Simulation summary

At the r²SCAN level, Ga2TiHf2 in P4/mbm, #127 shows a unit-cell parameter a of 6.983 angstrom, a lattice parameter c of 3.769 angstrom, a density of 9.834 g/cc, a ⟨d_NN⟩ of 2.630 angstrom and a min. internuclear distance of 2.482 angstrom. At the mTASK level, the ZrBa2Li2S5 (010) surface in C2/m, #12 (6.0-Å-thick slab) shows a VBM depth below vacuum of 4.40 eV. At the r²SCAN level, the ScLa3O6 (010) surface in Amm2, #38 (18.7-Å-thick slab) shows a γ_surf of 1.50 J m-2. At the HISS level, the (101) surface of ScNi2Ge3 in I4/mmm (7.7 Å film) shows a density of states N(E) averaged over approximately E_F ± 0.2 eV of 0.384 states/eV per atom. According to DD-r²SCANH, a Zr dopant on a La site in CuLaO3 in Ama2, #40 (1-in-8 replacement) has a calculated widest band gap in the vicinity of the Fermi level of 1.233 eV, a calculated energy of the lowest unoccupied state relative to the highest occupied state of 0.527 eV, a total spin magnetic moment of the cell of 1 Bohr magnetons and a highest spin magnetic moment among all atomic sites of 0.445 Bohr magnetons. At the PBEsol+D3(BJ) level, a freestanding sheet of BiSb5SeTe8 in Cm, #8 (N = 2 layers) (remark: doubtful) shows an electron affinity of 4.39 eV. According to r²SCAN, a Zr dopant on a Hf site in HfSb in P213, #198 (1-in-16 replacement) has a density of states N(E) averaged over approximately E_F ± 0.4 eV of 0.390 states/eV per atom. In the lab, undoped GeTe (R3m) shows an optical gap of 0.5 eV. At the GGA-PBEsol level, a Be dopant on a Ge site in rhombohedral germanium telluride (1-in-16 replacement) (remark: doubtful: the k-points may have missed a band edge, or a crossing of bands) shows a calculated widest band gap in the vicinity of the Fermi level of 0.544 eV and a calculated energy of the lowest unoccupied state relative to the highest occupied state of 0.544 eV. At the HISS level, the Sn4RhLa2 (010) surface in Amm2, #38 (11.5-Å-thick slab) shows a calculated band-gap energy of 0.00 eV. According to DD-RSH-CAM, a Ti dopant on a Ca site in sodalite-type tetracalcium trialuminate (1-in-8 replacement) (remark: doubtful) has a calculated widest band gap in the vicinity of the Fermi level of 4.072 eV. According to LDA+U, VHgO3 in P-1, #2 (remark: doubtful) has a hole effective mass (harmonic mean over directions) of 0.671 m0. According to r²SCAN+SOC, Cu2GeSe3 (copper germanium selenide) in P31m, #157 has a density of states N(E) averaged over approximately E_F ± 0.4 eV of 0.437 states/eV per atom. According to GGA-PBEsol, a N dopant on an O site (site 3 of 3) in Ti2LaKO6 in P4/mmm, #123 (4.17% N-doped) has a unit-cell parameter a of 3.890 angstrom, a lattice parameter c of 7.835 angstrom, an average distance from the impurity site to the 2 nearest atoms of 1.923 angstrom and an atomic volume change ΔΩ/Ω_0 of 0.573 %. According to r²SCAN, a Pb dopant on a Cu site in wurtzite-stannite copper zinc germanium sulfide (1-in-8 replacement) has a substitutional energy of 2.00 eV. According to HISS, Ni2Ru4Lu5Y in I4/mmm, #139 has an atomic volume of 18.4 Å^3/atom. According to HSE, a P dopant on an O site in Cu2BaO2 in I41/amd, #141 (1-in-12 replacement) has a calculated widest band gap in the vicinity of the Fermi level of 1.151 eV, a calculated energy of the lowest unoccupied state relative to the highest occupied state of 0.908 eV, a total spin magnetic moment of the cell of 1 Bohr magnetons and a highest spin magnetic moment among all atomic sites of 0.273 Bohr magnetons. According to r²SCAN+D3(BJ)-ATM, the (100) surface of KCd2F5 in Immm (8.7 Å film) has a γ_surf of 0.72 J m-2. According to HSE, the (001) surface of Co3Pt4Ni2 in C2/m (15.0 Å film) has a magnetic moment of 1.11 μB/atom. As measured, BiAgSr (P63/mmc) has a volume of 29.10 Å³/atom (diffraction). At the MACE-MPA-0 (machine-learned potential) level, BiAgSr in Pnma, #62 shows an atomic volume of 30.0 Å^3/atom. At the r²SCAN level, InGeI3 in Cmcm, #63 shows a unit-cell parameter a of 4.391 angstrom, a b of 14.74 angstrom and a lattice parameter c of 11.40 angstrom. At the GGA-PBEsol level, a neutral Ta vacancy defect (next to 3 C and 3 N) in WTa4C2N3 in Cm, #8 (supercell size: 30 atoms, reference: pure elements) shows a defect formation enthalpy ΔH_f of 4.71 eV. According to r²SCAN, a neutral Te-on-S antisite defect (site 2 of 5) in Mo3ZrS5Te3 in P3m1, #156 (periodic cell with 36 atoms) has a density of states N(E) averaged over approximately E_F ± 0.4 eV of 0.185 states/eV per atom, a spin polarization near E_F of 29.82 % and a highest spin magnetic moment among all atomic sites of 0.329 Bohr magnetons. At the GGA-PBEsol level, a freestanding sheet of BSe (boron monoselenide) shows an electron affinity of 2.82 eV. According to HSE, Ni2Pt8RuIrSi8 in Pm, #6 (remark: doubtful: it includes the strain energy of another functional's geometry) has a formation energy referenced to the Amm2 phases of RuPt4NiSi4 and IrPt4NiSi4 of -0.438 meV atom⁻¹. At the HSE06+D3(BJ) level, a neutral Br vacancy defect (2-fold site) in TaRbSBr4 in C2, #5 (periodic cell with 28 atoms) shows a calculated widest band gap in the vicinity of the Fermi level of 1.975 eV, a calculated energy of the lowest unoccupied state relative to the highest occupied state of 0.734 eV, a total spin magnetic moment of the cell of 1 Bohr magnetons and a highest spin magnetic moment among all atomic sites of 0.436 Bohr magnetons. According to PET-OMat-S (machine-learned potential), a neutral As-on-Pd antisite defect (14-fold site) in Pd3As in P1, #1 (32-atom cell, Pd-rich growth conditions) has a defect formation enthalpy ΔH_f of 2.56 eV. According to HSE, the CoIrTa4 (101) surface in P4/mcc, #124 (3.9-Å-thick slab) has a calculated band-gap energy of 0.00 eV. According to optB88-vdW, SrZn2Sb2O8 in P-3 has a calculated band-gap energy of 1.89 eV. According to AM05, a neutral Sn self-interstitial in Sn3Pd2IrLa3 in P-62m, #189 (supercell size: 27 atoms, reference: pure elements) (remark: doubtful: it includes the strain energy of another functional's geometry) has a defect formation enthalpy ΔH_f of 1.80 eV. According to GGA-PBEsol, Ni2Mn3 in P4/mmm, #123 (remark: doubtful) has a magnetic moment of 1.82 μB/atom. At the GGA-PBEsol level, a neutral Sc self-interstitial in HfSc14Mg in P4/mmm, #123 (supercell size: 32 atoms, reference: pure elements) shows a defect formation enthalpy ΔH_f of 2.14 eV. At the GGA-PBEsol level, a (10-11) film of Fe3AlGe (about 8 Å thick (on the ordered crystal's own axes), with In for the outermost Al) shows a ⟨d_NN⟩ of 2.399 angstrom, a separation of the outermost nuclei along the surface normal of 8.252 angstrom and a separation between a replacement atom and the closest atom in the rest of the thin film of 2.578 angstrom.